According to r2SCAN meta-GGA, Rb2TeCl4I2 (#87) has a calculated minimum direct energy gap of 2.444 eV.
According to HISS, TaCo4Si5 (#123) has a calculated energy band gap of 0.00 eV.
At the DFT (PBEsol) level, Fe2AsTe (P63/mmc) shows a bulk modulus B of 105 GPa.
At the DFT (PBEsol) level, CuCoPtPd (#47) (remark: without LO-TO splitting) shows a highest Γ-point phonon frequency of 238 cm⁻¹.
At the PBEsol+DMFT level, FeB-type titanium monosilicide (#62) shows a maximum dynamically screened moment of a d shell in the paramagnetic state of 0.073 μ_B, a largest instantaneous d-electron local moment of 1.638 μ_B and a m*/m_band of 1.138.
At the DFT (PBEsol) level, CuAlSeS (P-4) shows an enthalpy of formation of -0.71 eV per atom.
According to vdW-DF2, AuScBrI3 (#1) has an average volume per atom of 44.1 A^3/atom.
According to r2SCAN meta-GGA, Ni3Ag2Al (#12) has a ρ_calc of 8.868 g/cm3, a mean nearest-neighbor separation of 2.532 Å, a lattice parameter along the a axis of 7.164 Å, a b lattice parameter of 4.230 Å, a unit-cell edge length c of 5.178 Å and a β (conventional cell) of 91.87 deg.
At the DFT (PBEsol) level, ordered InP0.5As0.5 (#6) ((100) plane strained biaxially by +0.5%) (remark: doubtful: the gap is so narrow that the bands may be crossed or inverted) shows a calculated energy band gap of 0.03 eV.
According to r2SCAN+D3(BJ), C4H10N2O4 (#56) ((010)-plane biaxial strain: +2%, cell clamped out of plane) (remark: doubtful) has a directionally averaged hole effective mass (harmonic mean) of 9.291 m_0.
According to PET-OMat-S (machine-learned potential), LiYbCu2P2 (#164) has a bulk modulus B of 76 GPa.
At the r2SCAN meta-GGA level, NbSb (P213) shows a calculated energy band gap of 0.00 eV.
At the r2SCAN meta-GGA level, YScSe2O6F2 (Pm) (-0.8% biaxial strain in the (010) plane) shows a lattice parameter along the a axis of 4.219 Å, a b lattice parameter of 6.861 Å, a unit-cell edge length c of 6.376 Å, a ρ_calc of 3.845 g/cm3, a mean nearest-neighbor separation of 1.837 Å and a distance from yttrium to the closest atom in its first coordination shell of 2.120 Å.
At the HSE06 hybrid DFT level, ZnNbVO6 (#8) (+1% uniaxial deformation along [100]) shows a calculated energy band gap of 4.00 eV.
At the r2SCAN meta-GGA level, RuB (P-6m2) (+1.6% uniaxial strain along [11-20], other dimensions held) shows a density of states within about 0.2 eV of the Fermi energy of 0.275 states/eV per atom, a mean carrier speed at the Fermi energy of 6.763 10⁵ m/s, a strain energy of 4.227 meV per atom and a tension-positive uniaxial stress of 8.353 GPa.
At the r2SCAN meta-GGA level, ordered Sn0.375Si0.625 (#25) (lattice fixed to that of Ge3Si5) shows a mean nearest-neighbor separation of 2.331 Å and a Sn-site bond length averaged over the 4 nearest neighbours of 2.492 Å.
At the Stillinger-Weber (force field) level, Hg3CdSe2Te2 (R3m) shows an elastic modulus C44 of 16.38 GPa, a Poisson's ratio (Hill) of 0.328, a longitudinal acoustic velocity (polycrystalline average) of 3.050 km/s, an aggregate shear-wave velocity VS of 1.542 km/s and an elastic Debye temperature θD of 164.3 K.
According to HSE06 hybrid DFT, La2ZnPtO6 (#148) (remark: doubtful: it includes the strain energy of another functional's geometry) has an enthalpy of formation of -2.33 eV per atom.
According to r2SCAN meta-GGA, CaYPd4Si2P2 (#99) (+1% uniaxial deformation along [110]) has a calculated energy band gap of 0.00 eV.
According to TM, PtSTe (#216) has an average volume per atom of 24.4 A^3/atom.
At the PET-OMAD-S (machine-learned potential) level, Pt3Al (#139) shows an enthalpy of formation of -0.61 eV per atom. As measured, Pt3Al (P4/mbm) has a formation enthalpy of -280 kJ/mol (quoted from the de Boer 1988 and Pretorius 1991 compilations).
At the DFT (PBEsol) level, Al3O (P6322) (on the lattice of Sc3O) shows a density of states within about 0.2 eV of the Fermi energy of 0.357 states/eV per atom.
According to v2-sregTM, ordered Hf0.5Zr0.5TiAs (#107) has a density of states within about 0.4 eV of the Fermi energy of 0.582 states/eV per atom.
At the r2SCAN meta-GGA level, C6H11I3N2O (#14) shows an average volume per atom of 14.6 A^3/atom. In the lab, it shows a volume of 13.64 Å³/atom (150 K, diffraction).